First-principles data

Crystal & Symmetry & Case & Functional & Remark & Highest phonon wavenumber at q = 0 (without LO–TO splitting) [cm^-1] & experiment \\
\hline
KAg$_{3}$ZrSe$_{4}$ & #215 & +0.8% [110] uniaxial strain & HISS & without LO-TO splitting & 289 & - \\
gamma-Ca2SiO4 & Pnma & - & PBEsol & without LO-TO splitting & 913 & - \\
Pb$_{2}$SnS$_{3}$ & #164 & - & PBEsol & without LO-TO splitting & 234 & - \\
YAuOS & #166 & - & r2SCAN & without LO-TO splitting & 461 & - \\
Ti$_{2}$WAl$_{9}$ & #69 & - & PET-OMat-S (machine-learned potential) & without LO-TO splitting & 389 & - \\
ordered HgS$_{0.25}$Te$_{0.75}$ & #8 & - & PBEsol & without LO-TO splitting & 244 & - \\
hafnon (hafnium orthosilicate) & - & (110) in-plane biaxial strain of +2%, no out-of-plane cell relaxation & r2SCAN & without LO-TO splitting & 968 & unstrained HfSiO4 (I41/amd): highest zone-centre phonon 1018 cm⁻¹ (Raman spectroscopy) \\
gupeiite (triiron silicide) & - & -1.6% [001] uniaxial strain & HSE06 & without LO-TO splitting & 309 & - \\